Calculations on ordered In₀.₅Al₁.₅O₃ (space group R3) (-1.5% biaxial strain in the (11-20) plane) with HSE06@PBE yield a calculated lowest direct bandgap of 5.599 eV.
With HSE06@PBE, we obtain for Al4TeSe2S (space group P3) (+1% biaxial strain in the (0001) plane) a calculated lowest direct bandgap of 1.829 eV.
With DFT-LDA, we obtain for a free-standing 2D crystal of MoTe₂ (molybdenum(IV) telluride) (+4% biaxial strain in its plane) a calculated lowest direct bandgap of 0.924 eV.
Calculations on cubic BAs (space group F-43m) with GW (G0W0 from PBE) yield a calculated lowest direct bandgap of 4.103 eV. When it is measured, the smallest direct gap is 4.12 eV (zinc blende, 300 K, spectroscopic ellipsometry).
Calculations on CsNaTe (space group P4/nmm) with GGA-PBEsol yield a calculated lowest direct bandgap of 2.128 eV.
Calculations on zinc blende ZnS with HSE06@PBE yield a calculated lowest direct bandgap of 3.395 eV. Measurements on it find a band gap of 3.8 eV (sphalerite, p-type).
With PBEsol0, we obtain for GeO₂ (germanium(IV) oxide) (space group P6₂22) (on the lattice of TiO2) a calculated lowest direct bandgap of 3.776 eV. As measured, unstrained GeO2 (rutile, P42/mnm) has a band gap of 4.68 eV (10 K, optical absorption).
Calculations on Zn₂PCl (space group P-4m2) with GGA-PBE yield a calculated lowest direct bandgap of 0.537 eV.
With mBJ, we obtain for spinel titanium disulphide (+0.75% biaxial strain in the (001) plane) a calculated lowest direct bandgap of 0.212 eV.
With GGA-PBE, we obtain for GeSi₅C₆ (space group P3m1) (on the lattice of SnSi5C6) a calculated lowest direct bandgap of 3.131 eV.
Calculations on ordered In₀.₇₅Ga₀.₂₅Te₀.₅Se₀.₅ (space group F222) with GGA-PBE (remark: doubtful: the gap is so narrow that the bands may be crossed or inverted) yield a calculated lowest direct bandgap of 0.119 eV.
With r2SCAN+D3(BJ)-ATM, we obtain for GeSSe (space group P3m1) a calculated lowest direct bandgap of 1.034 eV.
With GGA-PBEsol, we obtain for Mg2Zn2SSe3 (space group P3m1) (-1% biaxial strain in the (0001) plane) a calculated lowest direct bandgap of 1.783 eV.
Calculations on anatase TiO2 (space group I41/amd) with HSEsol yield a calculated lowest direct bandgap of 3.895 eV. When it is measured, the smallest direct gap is 3.5 eV (anatase).
Calculations on ordered Ge₀.₅Si₂.₅N₄ (space group I-4) with B3LYP yield a calculated lowest direct bandgap of 5.964 eV.
With GGA-PBE, we obtain for a sheet of BiSbSTe2 a calculated lowest direct bandgap of 1.213 eV.
Calculations on Li₂Cu₂NCl (space group Immm) with PBE0 yield a calculated lowest direct bandgap of 3.445 eV.
Calculations on ordered LiTa₀.₅Nb₀.₅O₃ (space group I4mm) with GW (G0W0 from PBE) yield a calculated lowest direct bandgap of 3.580 eV.
Calculations on ordered Na₀.₅Li₀.₅Ta₀.₅Nb₀.₅Se₃ (space group R3) with PBE0@PBE yield a calculated lowest direct bandgap of 1.969 eV.
Calculations on ilmenite-type zinc tin trioxide with r²SCAN yield a calculated lowest direct bandgap of 1.965 eV. As measured, it has an optical gap of 3.7 eV (at an unstated temperature, by optical absorption).
Calculations on rock salt sodium fluoride with GW (G0W0 from PBE) yield a calculated lowest direct bandgap of 11.09 eV. Experimentally, it has a band gap of 11.0 eV.
Calculations on scheelite-type barium tungsten oxide with HSE06@PBE yield a calculated lowest direct bandgap of 6.545 eV.
With r²SCAN, we obtain for MgSb₂TiS₆ (space group R3) a calculated lowest direct bandgap of 0.982 eV.
With PBEsol+D3(BJ), we obtain for 3R-tungsten(IV) sulfide (-0.75% biaxial strain in the (0001) plane) a calculated lowest direct bandgap of 2.157 eV. When unstrained WS2 (3R, R3m) is measured, the smallest direct gap is 2.06 eV (77 K, A exciton transition energy, exciton binding not added).
Calculations on AlSb (aluminium antimonide) (space group F-43m) with PBE0 yield a calculated lowest direct bandgap of 2.774 eV. When AlSb (F-43m) is measured, the smallest direct gap is 2.22 eV.
Calculations on KLaSn₂O₆ (space group P4/mmm) with revTPSS yield a calculated lowest direct bandgap of 1.876 eV.
Calculations on ordered Sn₀.₅Ge₀.₂₅Si₀.₂₅ (space group P3m1) with HSE yield a calculated lowest direct bandgap of 0.309 eV.
With HSEsol, we obtain for In₂O₃ (diindium trioxide) (space group C2/m) a calculated lowest direct bandgap of 2.167 eV. Experiment gives In2O3 (Ia-3) a band gap of 2.6 eV.
Calculations on Al₃PAs₂ (space group I-4m2) (+3.6% uniaxial strain along [001], other dimensions held) with WC yield a calculated lowest direct bandgap of 1.789 eV.
Calculations on hexagonal tungsten silicide with HSE yield a calculated lowest direct bandgap of 1.171 eV.
Calculations on cubic PbTiO3 (space group Pm-3m) (started as Pm-3m) with GGA-PBEsol yield a calculated lowest direct bandgap of 1.585 eV.
Calculations on ordered Ba₀.₅Sr₀.₅TiO₃ (space group Cm) with GW (G0W0 from PBE) yield a calculated lowest direct bandgap of 4.233 eV. When Ba0.5Sr0.5TiO3 (alloy, Pm-3m) is measured, the smallest direct gap is 3.96 eV (film, optical transmittance).